Relaxed structures from a DFT study of interstitial P in Si3N4 (P63/m)

They can include metastable forms, forms that only their symmetry keeps from distorting, and reference structures, such as a clean host or a free molecule. Many lattices were held, and may come from another functional.

A supercell with the defect (48 N, 1 P and 36 Si atoms, charge +2, net moment 1 μB), relaxed in r2SCAN:
85
Lattice="3.8027 -6.5864 5.8111 -7.6053 0 5.8111 -3.8027 -6.5864 -5.8111" pbc="T T T"
N -2.779 -8.763 -2.178
N -6.203 -6.384 -2.17
N -2.412 -4.566 -2.172
N -1.259 -1.815 -0.805
N -1.058 -10.943 -0.731
Si -3.599 -9.23 -0.724
N -5.177 -8.543 -0.726
N -9.01 -6.79 -0.735
N -1.427 -6.796 -0.722
Si -6.228 -5.44 -0.712
Si -1.605 -5.088 -0.722
N -4.817 -4.43 -0.716
Si -0.21 -10.488 0.739
N -7.605 -8.778 0.724
N -2.783 -8.766 0.731
N 0.001 -8.778 0.733
Si -6.014 -8.101 0.726
Si -8.972 -7.731 0.729
Si -1.387 -7.745 0.728
N -6.205 -6.384 0.734
N -2.402 -4.586 0.728
Si -4.006 -3.918 0.727
N -3.779 -2.194 0.691
Si -2.223 -1.489 0.761
Si -2.438 -12.007 2.212
Si -5.405 -11.652 2.181
N -3.815 -10.976 2.181
N -1.023 -11.012 2.178
Si -3.606 -9.26 2.175
N -5.184 -8.561 2.172
N -9.037 -6.783 2.179
N -1.383 -6.792 2.183
Si -6.216 -5.435 2.178
Si -9.199 -5.062 2.175
Si -1.585 -5.071 2.184
N -7.603 -4.4 2.184
N -4.822 -4.402 2.173
N 0.023 -4.413 2.211
Si -7.369 -2.703 2.16
Si 0.226 -2.681 2.189
N -1.354 -1.965 2.166
Si 1.505 -8.255 3.547
N -6.243 -11.188 3.641
Si -0.236 -10.542 3.638
Si -7.811 -10.434 3.628
N -2.805 -8.759 3.628
N -0.06 -8.809 3.634
N -7.603 -8.745 3.632
Si -6.001 -8.097 3.621
Si -8.996 -7.727 3.63
Si -1.431 -7.735 3.631
N -6.178 -6.378 3.631
N -2.433 -4.626 3.627
Si -4.011 -3.916 3.625
N -6.541 -2.216 3.629
N -3.778 -2.204 3.617
Si -2.196 -1.517 3.635
Si -5.132 -1.156 3.624
N 1.581 -6.418 3.705
Si -5.382 -11.639 5.087
N -3.797 -10.976 5.089
Si -3.594 -9.263 5.081
N -5.177 -8.562 5.073
N -1.385 -6.787 5.077
Si -6.201 -5.456 5.083
Si -1.622 -5.068 5.085
N -7.609 -4.432 5.098
N -4.835 -4.392 5.084
N -0.04 -4.366 5.079
Si -7.276 -2.781 5.088
Si 1.316 -5.355 5.163
N -6.24 -11.205 6.532
N -2.775 -8.759 6.531
Si -6.011 -8.118 6.509
Si -1.376 -7.737 6.53
N -2.441 -4.628 6.539
Si -4.007 -3.901 6.531
N -6.573 -2.189 6.535
N -6.166 -6.391 6.551
N 1.388 -6.363 6.555
N -5.178 -8.593 7.967
N -1.409 -6.795 7.99
Si -6.186 -5.408 7.964
N -4.805 -4.399 8
P -4.259 -6.783 10.179

A supercell with the defect (120 N, 1 P and 90 Si atoms, charge +2, net moment 1 μB), relaxed in r2SCAN:
211
Lattice="0 -13.1728 0 -11.408 -6.5864 0 0 0 -14.5277" pbc="T T T"
N -10.048 -17.797 -13.807
N -6.579 -15.347 -13.804
Si -9.815 -14.691 -13.793
Si -5.185 -14.326 -13.802
N -9.994 -12.969 -13.796
N -2.409 -12.942 -13.781
N -6.246 -11.215 -13.798
Si -7.822 -10.494 -13.793
Si -0.209 -10.478 -13.781
N -10.38 -8.759 -13.812
N -7.603 -8.781 -13.808
N -2.787 -8.766 -13.798
N -0.004 -8.772 -13.804
Si -6.014 -8.099 -13.795
Si -8.966 -7.731 -13.798
Si -1.39 -7.739 -13.794
N -6.207 -6.379 -13.799
N -2.411 -4.583 -13.808
Si -4.012 -3.919 -13.802
N -3.782 -2.193 -13.845
Si -2.229 -1.484 -13.763
N -7.609 -17.56 -12.357
N -5.199 -13.381 -12.354
N -11.404 -10.972 -12.361
N -3.809 -10.972 -12.351
N -9.02 -6.789 -12.353
N -1.417 -6.785 -12.351
N -4.818 -4.406 -12.355
N -1.36 -1.95 -12.363
Si -9.2 -18.236 -12.344
Si -7.394 -15.844 -12.344
N -8.98 -15.144 -12.348
Si -10.022 -12.016 -12.341
Si -2.426 -11.995 -12.307
Si -5.4 -11.656 -12.343
N -8.629 -10.988 -12.346
N -1.02 -10.991 -12.342
Si -11.186 -9.262 -12.343
Si -3.599 -9.253 -12.34
N -5.18 -8.553 -12.349
Si -6.227 -5.427 -12.346
Si -1.586 -5.062 -12.344
N -10.034 -17.787 -10.895
N -6.583 -15.346 -10.897
Si -9.815 -14.689 -10.892
Si -5.182 -14.329 -10.894
N -9.998 -12.965 -10.895
N -2.39 -12.966 -10.884
N -6.233 -11.208 -10.895
Si -7.814 -10.495 -10.89
Si -0.206 -10.491 -10.884
N -10.386 -8.757 -10.901
N -7.603 -8.779 -10.9
N -2.783 -8.762 -10.895
N 0 -8.776 -10.899
Si -6.013 -8.1 -10.892
Si -8.982 -7.737 -10.894
Si -1.383 -7.738 -10.892
N -6.195 -6.376 -10.898
N -2.421 -4.607 -10.899
Si -4.009 -3.912 -10.896
N -3.796 -2.194 -10.915
Si -2.209 -1.516 -10.89
N -1.368 -1.971 -9.451
Si -9.193 -18.238 -9.442
Si -7.394 -15.845 -9.442
N -8.979 -15.142 -9.443
N -5.205 -13.38 -9.444
Si -10.022 -12.017 -9.44
Si -2.419 -12.013 -9.43
Si -5.393 -11.656 -9.44
N -11.404 -10.977 -9.448
N -8.621 -10.995 -9.441
N -3.801 -10.978 -9.441
N -1.017 -10.996 -9.438
Si -11.191 -9.263 -9.446
Si -3.592 -9.26 -9.44
N -5.176 -8.556 -9.444
N -9.012 -6.789 -9.445
N -1.412 -6.791 -9.442
Si -6.222 -5.429 -9.443
Si -1.588 -5.066 -9.443
N -7.603 -4.388 -9.445
N -4.817 -4.409 -9.447
N -10.031 -17.789 -7.989
N -11.407 -15.367 -7.986
N -6.585 -15.347 -7.989
Si -9.814 -14.691 -7.991
Si -5.182 -14.331 -7.992
N -9.996 -12.967 -7.99
N -2.389 -12.971 -7.985
N -6.227 -11.207 -7.986
Si -7.811 -10.499 -7.989
Si -0.205 -10.496 -7.989
N -10.383 -8.762 -7.996
N -7.601 -8.782 -7.988
N -2.782 -8.767 -7.988
Si -6.01 -8.105 -7.992
Si -8.98 -7.741 -7.994
Si -1.382 -7.743 -7.99
N -6.193 -6.381 -7.993
N -2.423 -4.614 -7.992
Si -4.009 -3.915 -7.995
N -3.799 -2.198 -7.993
Si -2.209 -1.523 -8.003
Si -11.19 -9.267 -6.552
N -1.368 -1.975 -6.553
Si -9.192 -18.241 -6.541
Si -7.395 -15.848 -6.54
N -8.98 -15.145 -6.536
N -5.201 -13.384 -6.534
Si -10.02 -12.019 -6.54
Si -2.415 -12.018 -6.541
Si -5.391 -11.66 -6.538
N -11.404 -10.98 -6.534
N -8.619 -10.999 -6.535
N -3.797 -10.985 -6.52
N -1.014 -11 -6.533
Si -3.591 -9.265 -6.538
N -5.174 -8.561 -6.538
N -9.013 -6.792 -6.539
N -1.416 -6.794 -6.534
Si -6.224 -5.435 -6.542
Si -1.588 -5.07 -6.543
N -7.602 -4.391 -6.532
N -4.819 -4.415 -6.541
N -10.032 -17.792 -5.084
N -6.587 -15.349 -5.08
Si -9.817 -14.692 -5.09
Si -5.184 -14.337 -5.09
N -9.997 -12.97 -5.085
N -2.368 -12.978 -5.073
N -6.223 -11.21 -5.078
Si -7.81 -10.501 -5.088
Si -0.197 -10.492 -5.097
N -10.389 -8.759 -5.09
N -7.603 -8.784 -5.077
N -2.78 -8.78 -5.078
N -0.003 -8.779 -5.075
Si -6.01 -8.111 -5.09
Si -8.981 -7.74 -5.093
Si -1.388 -7.743 -5.087
N -6.202 -6.388 -5.088
N -2.422 -4.61 -5.087
Si -4.013 -3.924 -5.095
N -3.799 -2.203 -5.076
Si -2.211 -1.534 -5.122
Si -2.388 -11.994 -3.665
Si -11.174 -9.292 -3.657
N -1.377 -2.005 -3.655
Si -9.202 -18.236 -3.634
Si -7.407 -15.852 -3.639
N -8.987 -15.148 -3.633
N -5.181 -13.388 -3.625
Si -10.015 -12.027 -3.638
Si -5.395 -11.665 -3.631
N -11.403 -10.99 -3.624
N -8.627 -10.993 -3.634
N -3.785 -11.006 -3.589
N -0.998 -10.995 -3.622
Si -3.588 -9.267 -3.629
N -5.171 -8.571 -3.633
N -9.027 -6.793 -3.628
N -1.43 -6.787 -3.63
Si -6.237 -5.442 -3.641
Si -1.591 -5.066 -3.642
N -7.612 -4.395 -3.625
N -4.825 -4.433 -3.641
Si -2.302 -1.67 -2.268
N -10.045 -17.771 -2.17
N -3.865 -15.4 -2.176
N -6.613 -15.346 -2.178
Si -9.804 -14.685 -2.18
Si -5.237 -14.326 -2.179
N -9.984 -12.966 -2.18
N -6.243 -11.223 -2.182
Si -7.819 -10.504 -2.185
Si -0.207 -10.436 -2.183
N -10.348 -8.8 -2.184
N -7.586 -8.792 -2.18
N -2.782 -8.769 -2.176
N 0 -8.747 -2.177
Si -6.002 -8.105 -2.184
Si -8.936 -7.741 -2.19
Si -1.395 -7.73 -2.182
N -6.206 -6.385 -2.183
N -2.414 -4.567 -2.177
Si -4.044 -3.962 -2.185
N -2.226 -13.005 -2.104
P -0.463 -13.371 -1.444
N -1.265 -1.813 -0.807
Si -9.188 -18.223 -0.722
Si -7.403 -15.846 -0.719
N -8.986 -15.146 -0.721
N -5.188 -13.376 -0.733
Si -10.01 -12.045 -0.723
Si -5.43 -11.656 -0.723
N -8.643 -10.978 -0.725
N -3.847 -10.953 -0.731
N -1.058 -10.942 -0.73
Si -11.079 -9.366 -0.725
Si -3.604 -9.228 -0.723
N -5.18 -8.539 -0.724
N -9.008 -6.788 -0.737
N -1.437 -6.795 -0.726
Si -6.233 -5.442 -0.724
Si -1.609 -5.086 -0.724
N -7.603 -4.388 -0.726
N -4.821 -4.432 -0.723
N -0.009 -4.428 -0.728
Si -2.488 -11.938 -0.646

A supercell with the defect (48 N, 1 P and 36 Si atoms, charge +2, net moment 1 μB), relaxed in HSE06:
85
Lattice="3.7991 -6.5802 5.8041 -7.5982 0 5.8041 -3.7991 -6.5802 -5.8041" pbc="T T T"
N -2.774 -8.755 -2.175
N -6.197 -6.38 -2.168
N -2.409 -4.556 -2.169
N -1.251 -1.803 -0.808
N -1.057 -10.936 -0.73
Si -3.593 -9.222 -0.724
N -5.17 -8.537 -0.726
N -9.002 -6.783 -0.733
N -1.425 -6.789 -0.722
Si -6.224 -5.437 -0.711
Si -1.603 -5.082 -0.721
N -4.814 -4.428 -0.715
Si -0.212 -10.479 0.737
N -7.597 -8.769 0.723
N -2.779 -8.758 0.73
N 0.002 -8.77 0.733
Si -6.008 -8.096 0.725
Si -8.961 -7.722 0.729
Si -1.384 -7.737 0.727
N -6.2 -6.38 0.733
N -2.4 -4.581 0.727
Si -4.004 -3.914 0.726
N -3.774 -2.192 0.687
Si -2.219 -1.489 0.76
Si -2.437 -11.998 2.21
Si -5.4 -11.64 2.178
N -3.811 -10.966 2.178
N -1.023 -11.003 2.175
Si -3.601 -9.252 2.172
N -5.178 -8.554 2.169
N -9.028 -6.775 2.177
N -1.381 -6.785 2.18
Si -6.211 -5.432 2.176
Si -9.19 -5.055 2.172
Si -1.584 -5.064 2.181
N -7.595 -4.396 2.182
N -4.818 -4.398 2.17
N 0.025 -4.411 2.211
Si -7.358 -2.701 2.157
Si 0.229 -2.681 2.186
N -1.351 -1.966 2.162
Si 1.503 -8.257 3.54
N -6.238 -11.178 3.636
Si -0.239 -10.532 3.633
Si -7.805 -10.426 3.625
N -2.801 -8.751 3.623
N -0.061 -8.802 3.63
N -7.595 -8.738 3.628
Si -5.995 -8.092 3.616
Si -8.985 -7.719 3.625
Si -1.43 -7.727 3.627
N -6.173 -6.374 3.628
N -2.433 -4.622 3.622
Si -4.01 -3.911 3.62
N -6.532 -2.212 3.624
N -3.774 -2.202 3.611
Si -2.193 -1.518 3.629
Si -5.126 -1.152 3.619
N 1.594 -6.418 3.703
Si -5.38 -11.627 5.08
N -3.794 -10.967 5.083
Si -3.589 -9.256 5.075
N -5.17 -8.556 5.067
N -1.382 -6.779 5.07
Si -6.198 -5.453 5.077
Si -1.621 -5.061 5.078
N -7.602 -4.427 5.093
N -4.834 -4.386 5.079
N -0.04 -4.363 5.071
Si -7.261 -2.779 5.08
Si 1.315 -5.351 5.158
N -6.235 -11.193 6.524
N -2.769 -8.751 6.522
Si -6.005 -8.114 6.501
Si -1.371 -7.729 6.521
N -6.16 -6.387 6.544
N 1.39 -6.359 6.547
N -2.44 -4.623 6.531
Si -4.005 -3.897 6.523
N -6.564 -2.187 6.527
N -5.17 -8.586 7.957
N -1.405 -6.787 7.979
Si -6.179 -5.406 7.956
N -4.801 -4.396 7.99
P -4.271 -6.787 10.165

A supercell with the defect (48 N, 1 P and 36 Si atoms, charge +2, net moment 1 μB), relaxed in PBEsol:
85
Lattice="3.8129 -6.6042 5.8211 -7.6259 0 5.8211 -3.8129 -6.6042 -5.8211" pbc="T T T"
N -2.772 -8.789 -2.18
N -6.226 -6.414 -2.174
N -2.423 -4.561 -2.175
N -1.249 -1.824 -0.802
N -1.067 -10.986 -0.735
Si -3.595 -9.26 -0.725
N -5.182 -8.577 -0.727
N -9.042 -6.798 -0.735
N -1.429 -6.805 -0.724
Si -6.252 -5.465 -0.714
Si -1.615 -5.09 -0.723
N -4.841 -4.445 -0.718
Si -0.223 -10.517 0.74
N -7.627 -8.8 0.725
N -2.778 -8.791 0.733
N 0.001 -8.804 0.733
Si -6.026 -8.136 0.727
Si -1.382 -7.758 0.729
Si -8.991 -7.742 0.733
N -6.228 -6.412 0.735
N -2.416 -4.588 0.73
Si -4.029 -3.925 0.728
N -3.787 -2.2 0.69
Si -2.217 -1.509 0.758
Si -2.453 -12.052 2.215
Si -5.425 -11.674 2.182
N -3.827 -11.008 2.185
N -1.037 -11.046 2.182
Si -3.603 -9.289 2.179
N -5.191 -8.595 2.175
N -9.058 -6.789 2.184
N -1.381 -6.8 2.185
Si -6.241 -5.459 2.182
Si 1.414 -5.439 2.161
Si -9.227 -5.061 2.18
Si -1.594 -5.073 2.187
N -7.622 -4.41 2.19
N -4.848 -4.413 2.176
N 0.023 -4.427 2.217
Si -7.376 -2.708 2.163
Si 0.241 -2.694 2.194
N -1.349 -1.982 2.171
N -6.272 -11.219 3.646
Si -0.249 -10.563 3.643
Si -7.848 -10.464 3.632
N -7.623 -8.771 3.638
N -2.8 -8.782 3.634
N -0.058 -8.83 3.64
Si 1.523 -8.287 3.558
Si -6.013 -8.131 3.627
Si -9.011 -7.74 3.637
Si -1.426 -7.747 3.637
N -6.2 -6.407 3.638
N -2.449 -4.632 3.633
Si -4.036 -3.925 3.631
N -6.553 -2.209 3.636
N -3.789 -2.21 3.623
Si -2.197 -1.535 3.64
Si -5.138 -1.147 3.629
N 1.589 -6.447 3.708
Si -5.403 -11.658 5.097
N -3.807 -11.007 5.097
Si -3.59 -9.291 5.09
N -5.184 -8.598 5.081
N -1.38 -6.794 5.085
Si -6.23 -5.48 5.093
Si -1.629 -5.07 5.093
N -7.632 -4.444 5.108
N -4.866 -4.4 5.092
N -0.038 -4.38 5.087
Si -7.286 -2.787 5.099
Si 1.314 -5.392 5.166
N -6.263 -11.225 6.544
N -2.768 -8.78 6.541
Si -6.024 -8.153 6.52
Si -1.367 -7.749 6.54
N -2.458 -4.633 6.549
Si -4.033 -3.909 6.541
N -6.579 -2.193 6.55
N -6.187 -6.42 6.561
N 1.392 -6.395 6.567
N -5.181 -8.622 7.979
N -1.407 -6.803 8.002
N -4.831 -4.414 8.011
P -4.239 -6.79 10.195
